Computed values

When Ge5Si7 (P3m1) (-1% biaxial strain in the (10-10) plane) is calculated with HSE, the theoretical E_gap is 0.61 eV.
When cubic rubidium sulfide is calculated with DFT-LDA, the cell volume per atom is 35.4 Å³ per atom. Experiment gives it a volume of 37.31 Å³/atom (diffraction).
When Ba3ZrTi2O9 (P4mm) (-2% biaxial strain in the (001) plane) is calculated with SevenNet-l3i5 (machine-learned potential), the cell volume per atom is 13.9 Å³ per atom.
When CuGdSrO4 (I4mm) is calculated with MACE-MPA-0 (machine-learned potential), the bulk elastic modulus is 134 GPa.
When Mo2InCsO8 (P-3m1) is calculated with r²SCAN (remark: doubtful), the electron effective mass m* is 3.11 m_0.
When InLu2Mg (Fm-3m) is calculated with r²SCAN+rVV10, the elastic stiffness c44 is 66.00 GPa and the Poisson's ratio (Voigt–Reuss–Hill average) is 0.303.
We ran GGA-PBEsol on ordered Sn0.5Ge0.5Se0.5Te0.5 (Pmm2) (+1.5% biaxial strain in the (001) plane, other dimensions held) and found that its mean nearest-neighbour distance is 2.841 Å, its min. Te–1NN distance is 3.008 Å and its distance from tellurium to the furthest atom in its first coordination sphere is 3.126 Å.
When ordered InTe0.5Se0.25S0.25 (I-4m2) (+4.5% biaxial strain in the (001) plane, other dimensions held) is calculated with GGA-PBEsol, the mean nearest-neighbour distance is 2.866 Å, the min. Te–1NN distance is 3.074 Å and the distance from tellurium to the furthest atom in its first coordination sphere is 3.174 Å.
We ran GGA-PBE on Pd2CoMn (Pmmm) (+0.5% uniaxial strain along [001]) and found that its distance from manganese to the furthest atom in its first coordination sphere is 2.769 Å and its average strain perpendicular to the loading direction is -0.134 %.
We ran r²SCAN on ZrTiS4 (R-3m) and found that its cell volume per atom is 18.1 Å³ per atom.
We ran GGA-PBEsol on WTiO5 (Pmn2_1) (+1% biaxial strain in the (010) plane) and found that its distance from tungsten to the furthest atom in its first coordination sphere is 2.066 Å and its strain along the (010) plane normal is -0.556 %.
When Cu2SnCdO4 (Imm2) is calculated with GGA-PBEsol (remark: not the ground state), the mass per unit volume is 5.699 g/cm³, the mean nearest-neighbour distance is 1.987 Å, the unit-cell parameter a is 5.455 Å, the unit-cell parameter b is 5.508 Å, the c-axis lattice parameter is 8.188 Å and the ⟨d⟩ from the Cu site to its 4 NNs is 1.932 Å.
When Ga2Sc2Mg (P4/mbm) (+1.5% biaxial strain in the (001) plane, other dimensions held) is calculated with DFT-LDA, the density of electronic states g(E) within roughly 0.2 eV on either side of the Fermi level is 0.732 states/eV per atom.
We ran PBE+D3(BJ) on BiGaSe2Te (R3m) and found that its cell volume per atom is 26.6 Å³ per atom.
We ran WC on a 2D form of cobalt chloride (CoCl2) (+4% uniaxial strain along a shortest lattice vector, other dimensions held) and found that its magnetization M is 1.00 μB per atom.
We ran GGA-PBEsol on MoN (P63/mmc) (+0.8% biaxial strain in the (0001) plane) and found that its density of electronic states g(E) within roughly 0.2 eV on either side of the Fermi level is 0.386 states/eV per atom, its E_strain is 2.843 meV per atom and its average in-plane stress (tensile positive) is 5.720 GPa.